Nb3 Si4 Ta3 (Amm2), (001) plane strained biaxially by -0.8%; DFT-r2SCAN; electronic DOS in a window of about ±0.2 eV centered on the Fermi energy 0.580 states/eV per atom; E(ε) − E(0) 2.554 meV/atom; average of the two in-plane principal stresses (tension taken as positive) -3.233 GPa
hcp Cd (P6_3/mmc); DFT-PBEsol; electronic DOS in a window of about ±0.2 eV centered on the Fermi energy 0.222 states/eV per atom; Fermi-surface average of vF 14.18 10⁵ m/s
Cu1 O2 Zn1 (P4mm); r2SCAN+rVV10; electronic DOS in a window of about ±0.2 eV centered on the Fermi energy 0.206 states/eV per atom; Fermi-surface average of vF 5.727 10⁵ m/s
TaGe (F-43m); rev-vdW-DF2; electronic DOS in a window of about ±0.2 eV centered on the Fermi energy 0.806 states/eV per atom; Fermi-surface average of vF 3.891 10⁵ m/s
Au2 Li1 Sb2 (I4/mmm), external pressure of 1.5 GPa; DFT-PBEsol; electronic DOS in a window of about ±0.2 eV centered on the Fermi energy 0.316 states/eV per atom
Ag2 Co1 Pb1 (Fm-3m); r2SCAN+rVV10 (remark: not the ground state); electronic DOS in a window of about ±0.2 eV centered on the Fermi energy 0.288 states/eV per atom; Fermi-surface average of vF 8.383 10⁵ m/s; spin polarisation in the vicinity of the Fermi level -16.84 %; max. atomic spin moment ms 1.985 Bohr magnetons
IrCo2Si6 (P-3m1); DFT (LDA); electronic DOS in a window of about ±0.2 eV centered on the Fermi energy 0.342 states/eV per atom
Mo1 Si4 W1 (C2/m), (001) plane strained biaxially by -4.5%; revPBE; electronic DOS in a window of about ±0.2 eV centered on the Fermi energy 0.111 states/eV per atom
Al1 Co2 W1 (Fm-3m); DFT-PBE; electronic DOS in a window of about ±0.2 eV centered on the Fermi energy 1.044 states/eV per atom; Fermi-surface average of vF 2.164 10⁵ m/s; spin polarisation in the vicinity of the Fermi level -36.14 %; max. atomic spin moment ms 0.948 Bohr magnetons
MgTi2P2Cl2 (Cm); vdW-DF-cx+U; electronic DOS in a window of about ±0.2 eV centered on the Fermi energy 0.741 states/eV per atom
hexagonal close-packed Os, external pressure of 2 GPa; DFT-PBEsol; electronic DOS in a window of about ±0.2 eV centered on the Fermi energy 0.566 states/eV per atom; Fermi-surface average of vF 8.061 10⁵ m/s
NiCuSi4 (P4/mmm), at 6 GPa; DFT-PBE (remark: doubtful); electronic DOS in a window of about ±0.2 eV centered on the Fermi energy 0.343 states/eV per atom
Ag2HgGe (F-43m), on the lattice of Ag2HgSn; DFT-PBEsol; electronic DOS in a window of about ±0.2 eV centered on the Fermi energy 0.432 states/eV per atom; Fermi-surface average of vF 8.744 10⁵ m/s
Hg1 N2 Ti2 (P4mm), external pressure of 15 GPa; DFT-PBE; electronic DOS in a window of about ±0.2 eV centered on the Fermi energy 0.397 states/eV per atom
BaIn4Si3 (P4/mmm); DFT-PBEsol; electronic DOS in a window of about ±0.2 eV centered on the Fermi energy 0.475 states/eV per atom
Fe3Co2Ni (P4/mmm), +2% uniaxial strain along [001]; DFT-PBE (remark: doubtful: the average over energy may be far from the value at the Fermi level itself, and can even change the other way); electronic DOS in a window of about ±0.2 eV centered on the Fermi energy 1.023 states/eV per atom; spin polarisation in the vicinity of the Fermi level -73.29 %
Ca1 In1 (Pm-3m), uniaxial [111] strain of +1%; DFT-PBE; electronic DOS in a window of about ±0.2 eV centered on the Fermi energy 0.502 states/eV per atom; Fermi-surface average of vF 8.740 10⁵ m/s; E(ε) − E(0) 0.594 meV/atom; uniaxial stress (+ tensile, − compressive) 0.718 GPa
bcc Sb; rSCAN; electronic DOS in a window of about ±0.2 eV centered on the Fermi energy 0.594 states/eV per atom; Fermi-surface average of vF 14.77 10⁵ m/s
Sc2AgSn (F-43m); DFT (LDA); electronic DOS in a window of about ±0.2 eV centered on the Fermi energy 1.793 states/eV per atom; Fermi-surface average of vF 1.395 10⁵ m/s
Cr1 W7 (C2/m); WC; electronic DOS in a window of about ±0.2 eV centered on the Fermi energy 0.533 states/eV per atom
WRu (P4/mmm), on the lattice of NbRu; DFT-PBEsol; electronic DOS in a window of about ±0.2 eV centered on the Fermi energy 1.447 states/eV per atom; Fermi-surface average of vF 3.954 10⁵ m/s; elastic stiffness coefficient c11 192.5 GPa; elastic stiffness coefficient c12 256.1 GPa; elastic stiffness coefficient c13 279.4 GPa; elastic stiffness coefficient c33 264.4 GPa
Hf1 N2 V1 (P-6m2); DFT (LDA); electronic DOS in a window of about ±0.2 eV centered on the Fermi energy 0.403 states/eV per atom
VReS4 (P-6m2), +3% biaxial strain in the (0001) plane, other dimensions held; PBE+D3(BJ); electronic DOS in a window of about ±0.2 eV centered on the Fermi energy 0.897 states/eV per atom; E(ε) − E(0) 11.68 meV/atom; average of the two in-plane principal stresses (tension taken as positive) 4.316 GPa
Ni1 Pt1 (P3m1), (11-20)-plane biaxial strain: +1.6%, cell clamped out of plane; DFT-PBE; electronic DOS in a window of about ±0.2 eV centered on the Fermi energy 1.570 states/eV per atom; spin polarisation in the vicinity of the Fermi level -65.76 %; max. atomic spin moment ms 0.846 Bohr magnetons; E(ε) − E(0) 9.927 meV/atom; average of the two in-plane principal stresses (tension taken as positive) 7.115 GPa; vs experiment: unstrained Ni0.5Pt0.5 (alloy, Fm-3m): ordered moment = 0.28 μB (for Ni, magnetic diffuse neutron scattering)
Zn5Ge (R32); DFT-PBEsol; electronic DOS in a window of about ±0.2 eV centered on the Fermi energy 0.225 states/eV per atom
Pt2 S1 Te1, sheet, uniaxially strained by -0.5% along a shortest lattice vector; DFT-PBEsol; electronic DOS in a window of about ±0.2 eV centered on the Fermi energy 0.555 states/eV per atom; E(ε) − E(0) 0.118 meV/atom; uniaxial stress (tension positive) -0.221 N/m
Hf1 N5 Ti2 Zr2 (I4/mmm), (110) plane strained biaxially by -1.2%; DFT-PBE; electronic DOS in a window of about ±0.2 eV centered on the Fermi energy 0.408 states/eV per atom; E(ε) − E(0) 6.417 meV/atom; average of the two in-plane principal stresses (tension taken as positive) -7.527 GPa
Ga2 Se1 Te2, sheet; MS2; electronic DOS in a window of about ±0.2 eV centered on the Fermi energy 0.349 states/eV per atom
HfTaSSe3, sheet; DFT-r2SCAN; electronic DOS in a window of about ±0.2 eV centered on the Fermi energy 0.344 states/eV per atom
Hf1 Mo2 Si4 Ta1 (Pmmm); DFT-PBE; electronic DOS in a window of about ±0.2 eV centered on the Fermi energy 0.575 states/eV per atom
KMo2AgC2 (P-6m2); revTPSS; electronic DOS in a window of about ±0.2 eV centered on the Fermi energy 0.593 states/eV per atom
NiMn (R-3m); DFT-PBEsol; electronic DOS in a window of about ±0.2 eV centered on the Fermi energy 1.735 states/eV per atom; Fermi-surface average of vF 2.652 10⁵ m/s; max. atomic spin moment ms 0.001 Bohr magnetons